Relaxed structures from a DFT study of Pd on Mo's site in MoTe2 (P63/mmc)

They can include metastable forms and reference structures, such as a clean host or a free molecule. Learned potentials proposed many of the starting structures, and made any amorphous part.

A periodic cell (Mo17PdTe36, charge +2), relaxed in HSE06:
54
Lattice="10.6266 0 0 5.3133 9.2029 0 0 0 14.1809" pbc="T T T"
Te 8.899 7.186 1.623
Te 5.325 0.995 1.711
Te 7.067 4.096 1.739
Te 5.31 7.138 1.735
Te 12.373 7.185 1.712
Te 1.827 0.889 1.842
Te 3.519 4.082 1.818
Te 10.537 4.213 1.84
Te 8.947 1.072 1.936
Mo 3.611 1.963 3.542
Mo 6.971 2.092 3.543
Pd 10.873 2.194 3.542
Mo 5.356 5.137 3.542
Mo 12.357 5.219 3.543
Mo 8.679 5.322 3.543
Mo 7.172 7.925 3.542
Mo 14.158 8.05 3.541
Mo 10.609 8.175 3.542
Te 8.948 1.072 5.148
Te 1.827 0.889 5.242
Te 10.537 4.213 5.244
Te 3.519 4.081 5.267
Te 7.068 4.095 5.346
Te 5.31 7.137 5.348
Te 5.323 0.994 5.373
Te 12.375 7.186 5.373
Te 8.899 7.187 5.462
Te 3.534 2.04 8.86
Te 7.082 2.043 8.863
Te 10.623 2.042 8.861
Te 5.303 5.105 8.865
Te 8.848 5.108 8.866
Te 12.392 5.108 8.86
Te 7.077 8.177 8.867
Te 10.627 8.182 8.871
Te 14.165 8.18 8.862
Mo 1.769 1.026 10.633
Mo 5.313 1.032 10.632
Mo 8.859 1.026 10.632
Mo 3.536 4.088 10.632
Mo 7.081 4.091 10.633
Mo 10.627 4.089 10.63
Mo 5.31 7.157 10.63
Mo 8.855 7.159 10.632
Mo 12.403 7.156 10.632
Te 3.535 2.042 12.404
Te 7.082 2.042 12.402
Te 10.623 2.043 12.402
Te 5.302 5.107 12.399
Te 8.85 5.108 12.397
Te 12.39 5.108 12.403
Te 7.076 8.175 12.398
Te 10.628 8.18 12.393
Te 14.166 8.179 12.401

A periodic cell (Mo17PdTe36, charge +1, net moment 1 μB), relaxed in HSE06 with forces of up to 0.17 eV/Å left:
54
Lattice="10.6266 0 0 5.3133 9.2029 0 0 0 14.1809" pbc="T T T"
Te 8.906 7.199 1.611
Te 5.311 0.983 1.688
Te 12.362 7.178 1.708
Te 1.834 0.908 1.837
Te 3.516 4.075 1.81
Te 7.081 4.094 1.776
Te 10.544 4.203 1.836
Te 5.321 7.146 1.766
Te 8.946 1.076 1.944
Mo 3.632 1.968 3.542
Mo 6.932 2.023 3.542
Pd 10.866 2.182 3.542
Mo 5.325 5.118 3.542
Mo 12.369 5.215 3.542
Mo 8.72 5.354 3.542
Mo 7.201 7.968 3.542
Mo 14.106 8.061 3.542
Mo 10.601 8.175 3.542
Te 8.945 1.076 5.14
Te 1.834 0.908 5.249
Te 10.544 4.203 5.247
Te 3.516 4.074 5.274
Te 7.082 4.093 5.309
Te 5.321 7.144 5.318
Te 5.31 0.982 5.396
Te 12.363 7.178 5.377
Te 8.906 7.199 5.474
Te 3.535 2.041 8.86
Te 7.083 2.043 8.862
Te 10.624 2.043 8.861
Te 5.303 5.106 8.862
Te 8.847 5.108 8.865
Te 12.392 5.109 8.859
Te 7.076 8.177 8.865
Te 10.626 8.182 8.87
Te 14.166 8.181 8.861
Mo 1.769 1.025 10.633
Mo 5.314 1.031 10.633
Mo 8.86 1.027 10.632
Mo 3.538 4.089 10.632
Mo 7.08 4.091 10.633
Mo 10.627 4.09 10.631
Mo 5.31 7.156 10.631
Mo 8.854 7.159 10.632
Mo 12.403 7.157 10.631
Te 3.535 2.042 12.404
Te 7.084 2.043 12.403
Te 10.623 2.044 12.403
Te 5.302 5.107 12.402
Te 8.848 5.107 12.398
Te 12.391 5.108 12.404
Te 7.076 8.176 12.399
Te 10.627 8.179 12.393
Te 14.166 8.18 12.402

A periodic cell (Mo17PdTe36, net moment 2 μB), relaxed in HSE06 with forces of up to 0.18 eV/Å left:
54
Lattice="10.6266 0 0 5.3133 9.2029 0 0 0 14.1809" pbc="T T T"
Te 5.336 0.962 1.618
Te 12.352 7.213 1.626
Te 8.911 7.198 1.672
Te 7.101 4.082 1.79
Te 5.311 7.171 1.779
Te 1.817 1.011 1.885
Te 8.793 0.986 1.868
Te 3.506 4.074 1.864
Te 10.634 4.137 1.882
Mo 3.764 1.899 3.541
Mo 6.907 1.988 3.542
Pd 10.594 2.025 3.541
Mo 5.351 5.139 3.541
Mo 8.817 5.294 3.541
Mo 12.378 5.379 3.542
Mo 14.052 8.049 3.541
Mo 7.206 8.057 3.541
Mo 10.657 8.208 3.542
Te 1.818 1.011 5.199
Te 8.794 0.985 5.216
Te 3.507 4.074 5.219
Te 10.633 4.136 5.199
Te 7.103 4.081 5.292
Te 5.312 7.17 5.304
Te 8.911 7.197 5.41
Te 5.334 0.96 5.465
Te 12.354 7.214 5.458
Te 3.54 2.047 8.861
Te 7.086 2.048 8.863
Te 10.627 2.045 8.86
Te 5.313 5.111 8.857
Te 8.855 5.11 8.861
Te 12.399 5.11 8.86
Te 7.082 8.182 8.861
Te 10.626 8.182 8.869
Te 14.171 8.182 8.862
Mo 1.774 1.028 10.633
Mo 5.317 1.031 10.633
Mo 8.863 1.028 10.633
Mo 3.548 4.096 10.633
Mo 7.087 4.096 10.634
Mo 10.631 4.093 10.632
Mo 5.318 7.159 10.631
Mo 8.856 7.16 10.632
Mo 12.405 7.159 10.632
Te 3.54 2.048 12.405
Te 7.087 2.047 12.403
Te 10.627 2.046 12.405
Te 5.312 5.112 12.408
Te 8.855 5.11 12.404
Te 12.398 5.11 12.405
Te 7.082 8.181 12.403
Te 10.627 8.179 12.395
Te 14.172 8.18 12.402

A periodic cell (Mo17PdTe36, charge -1, net moment 1 μB), relaxed in HSE06 with forces of up to 0.13 eV/Å left:
54
Lattice="10.6266 0 0 5.3133 9.2029 0 0 0 14.1809" pbc="T T T"
Te 5.323 0.969 1.592
Te 8.898 7.235 1.667
Te 12.36 7.215 1.671
Te 3.495 4.066 1.844
Te 7.13 4.069 1.834
Te 10.606 4.172 1.839
Te 5.325 7.122 1.768
Te 1.802 1 1.887
Te 8.841 1.014 1.917
Mo 3.77 1.907 3.541
Mo 6.858 1.937 3.541
Pd 10.668 2.132 3.542
Mo 5.321 5.111 3.542
Mo 8.861 5.343 3.542
Mo 12.363 5.304 3.542
Mo 7.161 8.034 3.542
Mo 14.099 8.021 3.541
Mo 10.63 8.245 3.542
Te 1.802 0.999 5.198
Te 8.839 1.014 5.168
Te 3.496 4.066 5.239
Te 7.131 4.068 5.247
Te 10.606 4.173 5.244
Te 5.326 7.121 5.316
Te 8.897 7.235 5.416
Te 12.362 7.216 5.413
Te 5.322 0.968 5.49
Te 3.536 2.045 8.86
Te 7.088 2.046 8.862
Te 10.625 2.045 8.858
Te 5.311 5.104 8.855
Te 8.853 5.111 8.86
Te 12.397 5.11 8.858
Te 7.078 8.179 8.86
Te 10.625 8.181 8.868
Te 14.173 8.18 8.859
Mo 1.77 1.025 10.632
Mo 5.316 1.031 10.633
Mo 8.864 1.026 10.632
Mo 3.544 4.092 10.632
Mo 7.086 4.094 10.633
Mo 10.629 4.093 10.632
Mo 5.316 7.152 10.631
Mo 8.854 7.159 10.632
Mo 12.406 7.158 10.631
Te 3.536 2.045 12.405
Te 7.089 2.045 12.405
Te 10.626 2.045 12.407
Te 5.31 5.106 12.41
Te 8.853 5.111 12.405
Te 12.397 5.11 12.406
Te 7.078 8.178 12.403
Te 10.627 8.178 12.396
Te 14.172 8.178 12.403

A periodic cell (Mo17PdTe36, charge -1, net moment 1 μB), relaxed in HSE06:
54
Lattice="10.6266 0 0 5.3133 9.2029 0 0 0 14.1809" pbc="T T T"
Te 5.311 0.966 1.605
Te 8.921 7.222 1.612
Te 12.34 7.194 1.652
Te 3.508 4.077 1.826
Te 7.132 4.076 1.842
Te 5.313 7.166 1.807
Te 1.821 0.974 1.883
Te 8.843 1.016 1.907
Te 10.595 4.155 1.859
Mo 3.757 1.941 3.541
Mo 6.863 1.924 3.541
Pd 10.694 2.095 3.542
Mo 5.312 5.112 3.542
Mo 12.379 5.304 3.542
Mo 8.853 5.387 3.542
Mo 7.259 8.015 3.542
Mo 14.006 8.049 3.543
Mo 10.616 8.211 3.542
Te 1.821 0.975 5.203
Te 8.842 1.016 5.177
Te 7.133 4.075 5.24
Te 10.596 4.156 5.223
Te 3.508 4.077 5.257
Te 5.313 7.165 5.278
Te 12.34 7.195 5.432
Te 5.311 0.967 5.476
Te 8.921 7.224 5.471
Te 3.537 2.046 8.86
Te 7.087 2.047 8.861
Te 10.625 2.045 8.858
Te 5.311 5.108 8.852
Te 8.852 5.109 8.861
Te 12.397 5.109 8.858
Te 7.077 8.18 8.861
Te 10.626 8.182 8.871
Te 14.171 8.181 8.858
Mo 1.771 1.026 10.633
Mo 5.316 1.032 10.633
Mo 8.861 1.026 10.632
Mo 3.546 4.094 10.632
Mo 7.083 4.095 10.633
Mo 10.629 4.092 10.632
Mo 5.314 7.153 10.631
Mo 8.853 7.159 10.632
Mo 12.405 7.157 10.631
Te 3.537 2.047 12.405
Te 7.088 2.046 12.406
Te 10.625 2.045 12.407
Te 5.31 5.11 12.412
Te 8.852 5.109 12.405
Te 12.396 5.109 12.406
Te 7.077 8.179 12.403
Te 10.628 8.179 12.394
Te 14.171 8.18 12.404

A periodic cell (Mo17PdTe36, charge -2, net moment 2 μB), relaxed in HSE06:
54
Lattice="10.6266 0 0 5.3133 9.2029 0 0 0 14.1809" pbc="T T T"
Te 5.34 0.929 1.58
Te 1.981 0.927 1.695
Te 8.671 0.97 1.712
Te 8.941 7.109 1.731
Te 12.348 7.123 1.703
Te 7.121 4.111 1.842
Te 5.312 7.145 1.784
Te 3.443 4.068 1.884
Te 10.608 3.881 2.1
Pd 10.641 1.316 3.328
Mo 3.781 1.89 3.514
Mo 6.857 1.979 3.514
Mo 7.205 8.135 3.492
Mo 14.056 8.146 3.503
Mo 5.298 5.107 3.55
Mo 8.844 5.261 3.647
Mo 12.336 5.31 3.635
Mo 10.665 8.212 3.557
Te 1.821 1.049 5.185
Te 8.831 1.097 5.171
Te 5.317 7.2 5.243
Te 3.486 4.032 5.255
Te 7.064 4.071 5.304
Te 8.87 7.26 5.394
Te 12.407 7.26 5.42
Te 5.341 0.965 5.474
Te 10.594 4.317 5.537
Te 8.847 5.112 8.844
Te 12.398 5.11 8.846
Te 3.539 2.046 8.863
Te 7.086 2.048 8.867
Te 10.626 2.041 8.864
Te 5.308 5.116 8.858
Te 7.077 8.181 8.864
Te 10.624 8.176 8.867
Te 14.173 8.184 8.861
Mo 1.777 1.025 10.641
Mo 5.315 1.028 10.636
Mo 8.859 1.024 10.64
Mo 3.541 4.094 10.637
Mo 7.085 4.1 10.638
Mo 10.625 4.101 10.623
Mo 8.852 7.148 10.632
Mo 5.313 7.161 10.639
Mo 12.407 7.153 10.631
Te 3.545 2.049 12.41
Te 7.083 2.049 12.408
Te 10.626 2.051 12.409
Te 5.307 5.112 12.414
Te 8.858 5.105 12.412
Te 12.388 5.106 12.409
Te 7.086 8.173 12.411
Te 10.625 8.168 12.396
Te 14.165 8.177 12.412

A periodic cell (Mo17PdTe36, charge -3, net moment 1 μB), relaxed in HSE06 with forces of up to 0.18 eV/Å left:
54
Lattice="10.6266 0 0 5.3133 9.2029 0 0 0 14.1809" pbc="T T T"
Te 5.341 0.936 1.605
Te 1.98 0.908 1.67
Te 8.679 0.974 1.726
Te 8.956 7.083 1.749
Te 12.351 7.134 1.682
Te 7.107 4.119 1.82
Te 5.313 7.148 1.795
Te 3.441 4.071 1.884
Te 10.636 3.889 2.113
Pd 10.649 1.27 3.338
Mo 3.748 1.891 3.512
Mo 6.878 2.016 3.521
Mo 7.218 8.117 3.491
Mo 14.033 8.125 3.507
Mo 5.305 5.102 3.55
Mo 8.825 5.209 3.648
Mo 12.322 5.34 3.618
Mo 10.691 8.199 3.556
Te 1.819 1.027 5.199
Te 8.837 1.097 5.17
Te 3.469 4.031 5.231
Te 5.322 7.195 5.239
Te 7.042 4.082 5.329
Te 8.883 7.233 5.379
Te 12.405 7.253 5.436
Te 5.339 0.969 5.451
Te 10.605 4.28 5.519
Te 8.848 5.107 8.832
Te 12.396 5.104 8.836
Te 3.539 2.041 8.858
Te 7.085 2.042 8.862
Te 10.629 2.038 8.861
Te 5.307 5.111 8.853
Te 7.078 8.174 8.858
Te 10.622 8.171 8.863
Te 14.175 8.18 8.855
Mo 1.781 1.016 10.638
Mo 5.316 1.025 10.633
Mo 8.858 1.02 10.637
Mo 3.54 4.09 10.635
Mo 7.086 4.095 10.634
Mo 10.625 4.102 10.62
Mo 8.848 7.139 10.63
Mo 12.41 7.145 10.626
Mo 5.315 7.156 10.636
Te 3.547 2.044 12.411
Te 7.084 2.044 12.408
Te 10.628 2.047 12.405
Te 5.307 5.107 12.413
Te 8.858 5.099 12.414
Te 12.388 5.103 12.411
Te 7.087 8.167 12.412
Te 10.625 8.164 12.394
Te 14.165 8.173 12.41

A periodic cell (Mo17PdTe36, charge -4), relaxed in HSE06:
54
Lattice="10.6266 0 0 5.3133 9.2029 0 0 0 14.1809" pbc="T T T"
Te 5.343 0.961 1.571
Te 1.985 0.949 1.696
Te 8.659 0.991 1.723
Te 8.94 7.124 1.736
Te 12.345 7.153 1.681
Te 7.124 4.142 1.815
Te 5.315 7.155 1.77
Te 3.452 4.087 1.864
Te 10.632 3.917 2.099
Pd 10.637 1.243 3.347
Mo 3.787 1.925 3.506
Mo 6.843 2.038 3.507
Mo 5.302 5.125 3.536
Mo 7.198 8.132 3.483
Mo 14.046 8.113 3.495
Mo 10.663 8.24 3.54
Mo 8.869 5.26 3.619
Mo 12.337 5.34 3.599
Te 1.841 1.061 5.171
Te 8.799 1.1 5.154
Te 3.484 4.055 5.231
Te 5.322 7.2 5.245
Te 7.077 4.109 5.285
Te 8.871 7.255 5.359
Te 12.394 7.265 5.408
Te 5.347 0.992 5.46
Te 10.608 4.272 5.471
Te 3.539 2.063 8.835
Te 7.088 2.065 8.846
Te 5.311 5.131 8.846
Te 8.851 5.134 8.812
Te 12.401 5.123 8.819
Te 7.073 8.191 8.835
Te 14.176 8.193 8.831
Te 10.629 2.06 8.865
Te 10.625 8.191 8.863
Mo 1.798 1.024 10.626
Mo 8.847 1.015 10.622
Mo 5.31 1.058 10.62
Mo 3.537 4.102 10.624
Mo 7.098 4.118 10.623
Mo 10.63 4.145 10.61
Mo 5.312 7.186 10.626
Mo 8.832 7.158 10.617
Mo 12.426 7.158 10.614
Te 3.548 2.063 12.407
Te 7.085 2.064 12.398
Te 10.626 2.067 12.376
Te 5.312 5.13 12.399
Te 8.857 5.128 12.414
Te 12.391 5.123 12.409
Te 7.086 8.186 12.41
Te 10.625 8.186 12.371
Te 14.166 8.192 12.409

A periodic cell (Mo17PdTe36, charge -4), relaxed in HSE06 with forces of up to 0.20 eV/Å left:
54
Lattice="10.6266 0 0 5.3133 9.2029 0 0 0 14.1809" pbc="T T T"
Te 5.325 0.96 1.628
Te 1.962 0.928 1.651
Te 8.676 0.98 1.674
Te 8.951 7.112 1.704
Te 12.335 7.137 1.687
Te 3.465 4.098 1.841
Te 7.127 4.132 1.833
Te 5.316 7.173 1.79
Te 10.63 3.913 2.1
Pd 10.614 1.27 3.317
Mo 3.714 1.953 3.501
Mo 6.911 2.005 3.508
Mo 5.29 5.122 3.537
Mo 7.245 8.126 3.481
Mo 10.652 8.186 3.544
Mo 14.026 8.167 3.489
Mo 8.865 5.283 3.627
Mo 12.362 5.319 3.605
Te 1.785 1.063 5.177
Te 8.847 1.111 5.182
Te 5.318 7.221 5.215
Te 3.501 4.062 5.253
Te 7.073 4.098 5.282
Te 5.323 0.99 5.407
Te 8.881 7.254 5.395
Te 12.394 7.256 5.405
Te 10.617 4.298 5.501
Te 3.538 2.06 8.85
Te 5.3 5.14 8.827
Te 8.845 5.139 8.828
Te 12.432 5.135 8.8
Te 14.175 8.155 8.799
Te 7.101 2.063 8.879
Te 10.596 2.081 8.897
Te 7.068 8.197 8.857
Te 10.638 8.188 8.857
Mo 8.848 0.901 10.629
Mo 1.783 1.038 10.629
Mo 5.304 1.031 10.622
Mo 3.547 4.122 10.624
Mo 7.054 4.167 10.623
Mo 10.684 4.213 10.609
Mo 12.437 7.147 10.616
Mo 5.286 7.165 10.625
Mo 8.858 7.17 10.616
Te 3.544 2.064 12.397
Te 7.097 2.066 12.369
Te 10.598 2.09 12.351
Te 5.301 5.136 12.417
Te 8.857 5.133 12.399
Te 12.421 5.131 12.428
Te 14.167 8.143 12.448
Te 7.078 8.186 12.388
Te 10.638 8.181 12.379

A periodic cell (Mo17PdTe36, charge -2), relaxed in HSE06:
54
Lattice="10.6266 0 0 5.3133 9.2029 0 0 0 14.1809" pbc="T T T"
Te 2.005 0.93 1.67
Te 5.327 0.945 1.715
Te 8.649 0.98 1.714
Te 12.345 7.063 1.737
Te 3.515 4.116 1.817
Te 7.07 4.147 1.786
Te 8.937 7.044 1.758
Te 5.325 7.195 1.805
Te 10.607 3.814 2.133
Pd 10.652 1.291 3.297
Mo 3.677 2.056 3.526
Mo 6.933 2.122 3.531
Mo 7.243 8.166 3.49
Mo 14.024 8.155 3.507
Mo 5.303 5.132 3.557
Mo 8.759 5.148 3.647
Mo 12.415 5.188 3.635
Mo 10.653 8.112 3.563
Te 1.809 1.071 5.191
Te 8.855 1.131 5.158
Te 5.327 7.25 5.231
Te 3.555 4.086 5.326
Te 5.328 0.969 5.361
Te 7.015 4.114 5.369
Te 8.864 7.189 5.377
Te 12.403 7.187 5.401
Te 10.59 4.258 5.518
Te 8.848 5.109 8.843
Te 12.396 5.108 8.844
Te 3.54 2.044 8.86
Te 7.083 2.046 8.865
Te 10.625 2.04 8.859
Te 5.308 5.124 8.853
Te 7.08 8.183 8.865
Te 10.625 8.176 8.858
Te 14.17 8.186 8.86
Mo 1.776 1.029 10.64
Mo 5.314 1.023 10.633
Mo 8.86 1.027 10.64
Mo 3.545 4.097 10.631
Mo 7.081 4.101 10.634
Mo 10.624 4.095 10.621
Mo 8.858 7.148 10.63
Mo 5.313 7.163 10.638
Mo 12.403 7.155 10.628
Te 7.078 2.049 12.405
Te 10.626 2.049 12.411
Te 3.549 2.051 12.407
Te 5.307 5.116 12.411
Te 8.857 5.103 12.407
Te 12.389 5.105 12.402
Te 7.088 8.174 12.407
Te 10.626 8.17 12.4
Te 14.162 8.178 12.411

A periodic cell (Mo17PdTe36, charge -2), relaxed in HSE06 with forces of up to 0.11 eV/Å left:
54
Lattice="10.6266 0 0 5.3133 9.2029 0 0 0 14.1809" pbc="T T T"
Te 1.984 0.927 1.666
Te 5.334 0.929 1.66
Te 8.679 0.98 1.693
Te 8.936 7.079 1.736
Te 12.344 7.103 1.715
Te 3.477 4.092 1.85
Te 7.096 4.12 1.822
Te 5.31 7.17 1.805
Te 10.606 3.841 2.13
Pd 10.651 1.302 3.314
Mo 3.713 1.951 3.519
Mo 6.925 2.023 3.524
Mo 7.23 8.165 3.489
Mo 14.031 8.179 3.506
Mo 5.301 5.112 3.555
Mo 8.81 5.228 3.648
Mo 12.367 5.27 3.637
Mo 10.649 8.14 3.561
Te 1.806 1.054 5.2
Te 8.866 1.121 5.184
Te 5.318 7.227 5.226
Te 3.52 4.057 5.29
Te 7.043 4.084 5.33
Te 5.333 0.957 5.406
Te 8.86 7.229 5.393
Te 12.404 7.232 5.416
Te 10.591 4.293 5.537
Te 8.846 5.11 8.845
Te 12.399 5.109 8.846
Te 3.54 2.045 8.861
Te 7.083 2.046 8.864
Te 10.626 2.04 8.86
Te 5.308 5.12 8.854
Te 7.079 8.184 8.864
Te 10.625 8.177 8.86
Te 14.171 8.186 8.86
Mo 1.776 1.028 10.64
Mo 5.314 1.023 10.633
Mo 8.858 1.026 10.639
Mo 3.545 4.095 10.634
Mo 7.081 4.099 10.636
Mo 10.625 4.096 10.62
Mo 8.856 7.15 10.63
Mo 5.313 7.161 10.637
Mo 12.403 7.154 10.629
Te 3.548 2.05 12.408
Te 7.079 2.048 12.406
Te 10.626 2.05 12.41
Te 5.308 5.115 12.413
Te 8.859 5.103 12.407
Te 12.388 5.104 12.404
Te 7.088 8.174 12.408
Te 10.625 8.17 12.399
Te 14.163 8.178 12.41

A periodic cell (Mo17PdTe36), relaxed in HSE06 with forces of up to 0.10 eV/Å left:
54
Lattice="10.6266 0 0 5.3133 9.2029 0 0 0 14.1809" pbc="T T T"
Te 5.348 0.983 1.621
Te 8.912 7.215 1.682
Te 12.376 7.218 1.668
Te 3.466 4.051 1.836
Te 7.086 4.096 1.78
Te 10.59 4.217 1.806
Te 5.322 7.099 1.762
Te 1.807 0.967 1.887
Te 8.901 1.036 1.95
Mo 3.742 1.912 3.54
Mo 6.892 2.019 3.54
Pd 10.741 2.216 3.539
Mo 5.304 5.078 3.539
Mo 8.771 5.269 3.54
Mo 12.347 5.3 3.54
Mo 7.133 7.996 3.54
Mo 14.125 8.011 3.54
Mo 10.662 8.234 3.541
Te 8.899 1.036 5.13
Te 1.808 0.965 5.196
Te 3.466 4.052 5.245
Te 7.087 4.097 5.3
Te 10.59 4.218 5.273
Te 5.32 7.098 5.318
Te 8.912 7.215 5.399
Te 12.378 7.22 5.413
Te 5.346 0.983 5.459
Te 3.537 2.04 8.862
Te 7.088 2.043 8.865
Te 10.626 2.044 8.86
Te 5.306 5.103 8.859
Te 8.849 5.109 8.865
Te 12.395 5.109 8.861
Te 7.077 8.177 8.863
Te 10.625 8.18 8.873
Te 14.173 8.181 8.862
Mo 1.77 1.023 10.634
Mo 5.316 1.029 10.636
Mo 8.864 1.026 10.634
Mo 3.541 4.088 10.634
Mo 7.081 4.092 10.635
Mo 10.627 4.091 10.634
Mo 5.314 7.151 10.633
Mo 8.852 7.158 10.634
Mo 12.405 7.157 10.632
Te 3.536 2.041 12.407
Te 7.09 2.043 12.406
Te 10.626 2.044 12.408
Te 5.305 5.105 12.409
Te 8.85 5.109 12.403
Te 12.395 5.109 12.405
Te 7.077 8.176 12.404
Te 10.627 8.176 12.394
Te 14.171 8.179 12.403

A periodic cell (Mo17PdTe36), relaxed in HSE06 with forces of up to 0.12 eV/Å left:
54
Lattice="10.6266 0 0 5.3133 9.2029 0 0 0 14.1809" pbc="T T T"
Te 8.915 7.193 1.627
Te 5.3 0.983 1.687
Te 12.343 7.173 1.69
Te 1.822 0.924 1.823
Te 3.523 4.085 1.807
Te 7.098 4.093 1.803
Te 10.571 4.173 1.824
Te 5.316 7.171 1.798
Te 8.921 1.059 1.938
Mo 3.613 1.976 3.542
Mo 6.917 1.995 3.542
Pd 10.852 2.165 3.542
Mo 5.315 5.12 3.542
Mo 12.367 5.217 3.542
Mo 8.811 5.335 3.542
Mo 7.245 8.023 3.541
Mo 14.04 8.059 3.542
Mo 10.607 8.181 3.542
Te 8.921 1.059 5.145
Te 1.822 0.923 5.261
Te 3.523 4.084 5.277
Te 7.1 4.092 5.28
Te 10.571 4.172 5.258
Te 5.317 7.169 5.287
Te 5.299 0.982 5.395
Te 12.344 7.173 5.394
Te 8.915 7.194 5.456
Te 3.535 2.043 8.86
Te 7.082 2.044 8.86
Te 10.622 2.042 8.861
Te 5.307 5.108 8.857
Te 8.849 5.109 8.863
Te 12.393 5.109 8.859
Te 7.077 8.178 8.864
Te 10.626 8.182 8.869
Te 14.165 8.18 8.859
Mo 1.769 1.025 10.633
Mo 5.313 1.03 10.633
Mo 8.856 1.024 10.632
Mo 3.541 4.091 10.633
Mo 7.08 4.092 10.633
Mo 10.626 4.09 10.631
Mo 5.31 7.156 10.631
Mo 8.854 7.159 10.632
Mo 12.402 7.157 10.632
Te 3.536 2.043 12.405
Te 7.083 2.043 12.406
Te 10.622 2.042 12.404
Te 5.306 5.109 12.407
Te 8.85 5.108 12.401
Te 12.392 5.108 12.405
Te 7.077 8.177 12.401
Te 10.626 8.18 12.396
Te 14.166 8.179 12.404

A periodic cell (Mo17PdTe36, charge -1, net moment 3 μB), relaxed in HSE06:
54
Lattice="10.6266 0 0 5.3133 9.2029 0 0 0 14.1809" pbc="T T T"
Te 5.298 0.96 1.627
Te 8.928 7.199 1.61
Te 12.335 7.173 1.634
Te 3.528 4.086 1.814
Te 7.127 4.083 1.837
Te 5.324 7.202 1.838
Te 1.823 0.985 1.877
Te 8.821 1.01 1.909
Te 10.61 4.154 1.871
Mo 6.851 1.939 3.541
Mo 3.719 1.974 3.541
Pd 10.682 2.08 3.542
Mo 5.312 5.112 3.541
Mo 12.415 5.293 3.542
Mo 8.844 5.372 3.542
Mo 7.305 8.038 3.541
Mo 13.961 8.037 3.543
Mo 10.624 8.184 3.542
Te 1.823 0.985 5.207
Te 8.82 1.01 5.174
Te 7.127 4.081 5.245
Te 10.61 4.154 5.212
Te 5.325 7.201 5.247
Te 3.528 4.085 5.269
Te 5.297 0.96 5.455
Te 8.928 7.199 5.474
Te 12.335 7.174 5.451
Te 3.538 2.046 8.86
Te 7.085 2.047 8.86
Te 10.625 2.044 8.859
Te 5.311 5.11 8.854
Te 8.851 5.109 8.861
Te 12.397 5.108 8.859
Te 7.079 8.18 8.86
Te 10.627 8.183 8.869
Te 14.171 8.181 8.858
Mo 1.772 1.027 10.633
Mo 5.316 1.033 10.634
Mo 8.86 1.027 10.632
Mo 3.546 4.094 10.632
Mo 7.084 4.095 10.633
Mo 10.629 4.092 10.632
Mo 5.315 7.157 10.631
Mo 8.854 7.159 10.632
Mo 12.407 7.157 10.631
Te 3.538 2.046 12.406
Te 7.086 2.046 12.406
Te 10.625 2.044 12.406
Te 5.31 5.112 12.411
Te 8.852 5.109 12.405
Te 12.397 5.108 12.405
Te 7.079 8.179 12.403
Te 10.628 8.179 12.395
Te 14.171 8.179 12.404

A periodic cell (Mo17PdTe36, charge +2), relaxed in DD-RSH-CAM:
54
Lattice="10.6266 0 0 5.3133 9.2029 0 0 0 14.1809" pbc="T T T"
Te 8.901 7.187 1.616
Te 5.326 0.995 1.706
Te 7.067 4.098 1.732
Te 5.312 7.138 1.729
Te 12.374 7.186 1.706
Te 1.829 0.887 1.838
Te 3.518 4.082 1.812
Te 10.536 4.216 1.836
Te 8.943 1.07 1.931
Mo 3.613 1.966 3.542
Mo 6.97 2.095 3.543
Pd 10.871 2.193 3.542
Mo 5.354 5.136 3.542
Mo 12.361 5.219 3.543
Mo 8.676 5.322 3.543
Mo 7.172 7.922 3.541
Mo 14.159 8.049 3.541
Mo 10.61 8.175 3.542
Te 1.829 0.887 5.246
Te 8.943 1.069 5.153
Te 10.536 4.216 5.248
Te 3.519 4.081 5.272
Te 5.324 0.994 5.378
Te 7.069 4.097 5.353
Te 5.312 7.136 5.355
Te 12.376 7.186 5.379
Te 8.9 7.188 5.468
Te 3.534 2.04 8.855
Te 7.082 2.043 8.858
Te 10.623 2.042 8.857
Te 5.302 5.105 8.86
Te 8.847 5.108 8.861
Te 12.392 5.108 8.855
Te 7.077 8.177 8.863
Te 10.627 8.182 8.867
Te 14.165 8.18 8.857
Mo 1.769 1.026 10.634
Mo 5.313 1.032 10.632
Mo 8.86 1.026 10.632
Mo 3.536 4.088 10.632
Mo 7.081 4.091 10.634
Mo 10.627 4.089 10.63
Mo 5.31 7.157 10.63
Mo 8.854 7.159 10.632
Mo 12.404 7.156 10.632
Te 3.535 2.042 12.409
Te 7.082 2.042 12.407
Te 10.622 2.043 12.407
Te 5.301 5.106 12.404
Te 8.85 5.108 12.401
Te 12.39 5.107 12.408
Te 7.076 8.175 12.402
Te 10.628 8.18 12.396
Te 14.166 8.178 12.405

A periodic cell (Mo17PdTe36, charge +1, net moment 1 μB), relaxed in DD-RSH-CAM with forces of up to 0.16 eV/Å left:
54
Lattice="10.6266 0 0 5.3133 9.2029 0 0 0 14.1809" pbc="T T T"
Te 8.908 7.2 1.604
Te 5.312 0.984 1.681
Te 12.361 7.177 1.703
Te 1.837 0.908 1.83
Te 3.517 4.074 1.805
Te 7.081 4.095 1.769
Te 10.543 4.202 1.83
Te 5.323 7.147 1.76
Te 8.938 1.073 1.937
Mo 3.631 1.97 3.542
Mo 6.929 2.025 3.542
Pd 10.862 2.177 3.542
Mo 5.326 5.12 3.542
Mo 12.371 5.213 3.542
Mo 8.721 5.354 3.542
Mo 7.201 7.974 3.542
Mo 14.108 8.059 3.542
Mo 10.602 8.176 3.542
Te 8.938 1.073 5.147
Te 1.837 0.908 5.256
Te 3.518 4.074 5.279
Te 7.082 4.094 5.315
Te 10.544 4.201 5.253
Te 5.323 7.145 5.325
Te 5.31 0.982 5.402
Te 12.363 7.178 5.382
Te 8.908 7.2 5.48
Te 3.534 2.041 8.856
Te 7.083 2.043 8.858
Te 10.623 2.043 8.856
Te 5.303 5.106 8.857
Te 8.847 5.108 8.861
Te 12.392 5.108 8.855
Te 7.075 8.177 8.861
Te 10.626 8.182 8.867
Te 14.166 8.181 8.856
Mo 1.769 1.026 10.633
Mo 5.314 1.032 10.633
Mo 8.86 1.027 10.632
Mo 3.538 4.089 10.632
Mo 7.08 4.091 10.633
Mo 10.627 4.09 10.631
Mo 5.309 7.156 10.631
Mo 8.854 7.159 10.632
Mo 12.404 7.157 10.632
Te 3.535 2.042 12.409
Te 7.084 2.043 12.408
Te 10.623 2.043 12.407
Te 5.302 5.107 12.407
Te 8.848 5.107 12.402
Te 12.391 5.108 12.408
Te 7.075 8.175 12.403
Te 10.627 8.179 12.397
Te 14.166 8.18 12.406
